First-principles data

Q: What does WC give for LaRb3Cl6 (R-3)?
A: The Voigt–Reuss–Hill shear modulus is 4.60 GPa, the polycrystalline Young's modulus (Hill) is 12.52 GPa, the c11 is 26.15 GPa, the c12 is 16.20 GPa and the c13 is 10.82 GPa.

Q: What does PBEsol give for GaAlIn2Se6 (P1) (at 6 GPa)?
A: The average volume per atom is 23 Å³/atom.

Task: estimate the r2SCAN result for Be2Si2PBi3 (C2).
Answer: electron effective mass m* 0.35 m0

In experiments on unstrained InSe (P-6m2), the highest zone-centre phonon is 226 cm⁻¹ (Raman scattering).
Task: estimate the LDA result for ε-InSe (P-6m2) (+2.25% shear strain between [1-100] and [0001]) (remark: without LO-TO splitting).
Answer: highest Γ-point phonon frequency 231 cm-1

Task: estimate the HISS result for AgZnCa3Ba (Imm2).
Answer: calculated band gap Eg 0.0 eV

Q: What does PBEsol give for AlB4As5 (R3m) (remark: without LO-TO splitting)?
A: The highest Γ-point phonon frequency is 680 cm-1.

Task: estimate the HSE06 result for Hf2Ir (I4/mcm) (remark: doubtful: it includes the strain energy of another functional's geometry).
Answer: E_f -0.8 eV atom⁻¹

Task: estimate the r2SCAN result for Mg5SSe4 (I4/mmm).
Answer: a 3.836 angstrom, cell parameter along the c axis 27.08 angstrom, calculated density 3.912 g/cm3, mean nearest-neighbour (NN) spacing 2.664 angstrom, shortest Se–neighbor distance in the first coordination shell 2.667 angstrom and first-shell Se bond distance (max.) 2.787 angstrom

Task: estimate the HSE06 result for Mg3HgS4 (P-43m).
Answer: calculated band gap Eg 3.0 eV

Q: What does PBEsol+D3 give for Cd3Hg3Se5Te (P3m1)?
A: The average volume per atom is 29 Å³/atom.

In experiments on unstrained Pt3V (phase not stated), the ordered moment is 1 μB (for V, 1.7 K, atomically ordered).
Q: What does r2SCAN give for Cu3Au-type Pt3V (-1% uniaxial strain along [111])?
A: The average DOS within approximately ±0.2 eV of the Fermi level is 0.932 states/eV per atom, the electron spin polarization in an energy window around EF is 61.82 %, the highest spin magnetic moment among all atomic sites is 1.728 μ_B, the E(ε) − E(0) is 1.700 meV atom⁻¹ and the σ_uniaxial (tensile > 0) is -3.742 GPa.

Task: estimate the PBEsol result for AlP (P42/mnm) (-3% uniaxial strain along [001]).
Answer: E(ε) − E(0) 7.727 meV atom⁻¹ and σ_uniaxial (tensile > 0) -3.833 GPa

Task: estimate the PET-OMat-S (machine-learned potential) result for Zr2TiAl (Fm-3m) (remark: without LO-TO splitting).
Answer: highest Γ-point phonon frequency 262 cm-1

Task: estimate the LDA result for Y3N2 (R-3m) (remark: without LO-TO splitting).
Answer: highest Γ-point phonon frequency 458 cm-1

Task: estimate the r2SCAN result for NbCsCl6 (R-3m) (remark: doubtful).
Answer: harmonic mean of the directional hole effective masses 2.146 m0

Q: What does r2SCAN+rVV10 give for NbWCN (Pmma) (remark: doubtful: it includes the strain energy of another functional's geometry)?
A: The E_f is -0.6 eV atom⁻¹.

Q: What does PBEsol give for NiRh2CoLa2 (C2/m) (-0.8% uniaxial strain along [010])?
A: The calculated band gap Eg is 0.0 eV.

Task: estimate the PBEsol result for Zn2Cd3Te5 (Imm2).
Answer: E_f -0.4 eV atom⁻¹

Q: What does PBEsol give for AuSr2LiO4 (P4/mmm)?
A: The electron effective mass m* is 1.06 m0.

Task: estimate the GFN1-xTB (tight binding) result for ScB3N4 (P-4m2) (on the lattice of AlB3N4).
Answer: lowest ω_opt(Γ) (< 0 if imaginary) 173.0 cm-1

Q: What does HISS give for MoTiNb2 (Cmm2) (on the lattice of Nb2WMo)?
A: The average DOS within approximately ±0.2 eV of the Fermi level is 0.956 states/eV per atom and the average Fermi velocity is 3.792 10⁵ m/s.

Q: What does PBEsol give for RhIrBaC2 (I-4m2) (remark: doubtful: two programs disagree under PBEsol)?
A: The E_f is 0.1 eV atom⁻¹.

Task: estimate the PBEsol result for wurtz-kesterite ZnLi2GeSe4.
Answer: average high-frequency dielectric constant 6.105 and directionally averaged long-wavelength refractive index 2.471

When unstrained Rh3Ta (Pm-3m) is measured, the volume is 14.38 Å³/atom (diffraction).
Task: estimate the LDA result for L12 Rh3Ta (-2.4% uniaxial strain along [001]).
Answer: average volume per atom 14 Å³/atom